r²SCAN+rVV10 run on cesium hexafluorohafnate (P-3m1) finished: net magnetic moment μ = 0.00 μB/atom
r²SCAN+rVV10 run on Cs2Tl4SbF9 (Cm) finished: ΔEf = -2.35 eV atom⁻¹
r²SCAN run on CeNiPd6 (Fm-3m) finished: density ρ = 11.03 g cm⁻³, energy above the convex hull of competing phases = 58 meV/atom, E_coh = 4.57 eV atom⁻¹, electronic density of states at the Fermi level N(EF) = 0.43 per eV per atom
r²SCAN run on magnesium phosphide (C2/m) finished: average volume per atom = 22.5 Å³/atom; vs measured: Mg3P2 (Pn-3m): volume 20.75 Å³/atom (diffraction)
HSE run on Li2SrCaH6 (P4/mmm) finished: calculated direct band gap = 2.49 eV
DD-RSH-CAM run on CaB2S4 (I-4) finished: calculated band gap Eg = 5.05 eV
r²SCAN linear response, Monte Carlo run on Sr3Fe2O5 (Cmmm) finished: AFM transition temperature T_N from linear-response Jij = 245 K
GGA-PBE run on TaIr (Cmcm) finished: average volume per atom = 16.6 Å³/atom; vs measured: TaIr (Pmma): volume 15.47 Å³/atom (diffraction)